(110)-oriented chalcopyrite copper indium sulfide surface, film 3.9 angstroms in thickness by DFT-PBEsol => surface energy γ 0.43 J m-2
Cd3Sb2P4 (space group P-43m) by optB88-vdW => volume per atom 27.6 Å3/atom
Ga3AlN3As (space group P3m1), neutral vacancy on the Ga sublattice (next to 3 N), 32-atom host supercell, chemical potentials taken from the elemental phases by DFT-PBEsol (remark: doubtful) => E_form 0.00 eV
SnGeS4 (space group P2/m), sheet, 1 layer by DFT-r2SCAN => valence band maximum below the vacuum level 6.79 eV
WSSe (space group R3m) by DFT (LDA) (remark: doubtful: it includes the strain energy of another functional's geometry) => E_f -0.81 eV/atom
CsRbSnBr6 (space group F-43m) by revTPSS => theoretical band gap 1.64 eV
W3VS8 (space group Pmm2), neutral vacancy on the S sublattice (site 4 of 4), 24-atom host supercell, chemical potentials taken from the elemental phases by DFT-r2SCAN (remark: doubtful: it includes the strain energy of another functional's geometry) => E_form 3.16 eV
(111)-oriented fluorite-type cobalt disilicide surface, film 12.3 angstroms in thickness by vdW-DF-cx => vacuum work function 5.13 eV; vs experiment: CoSi2 (Fm-3m): work function = 4.77 eV (photoemission in ultrahigh vacuum)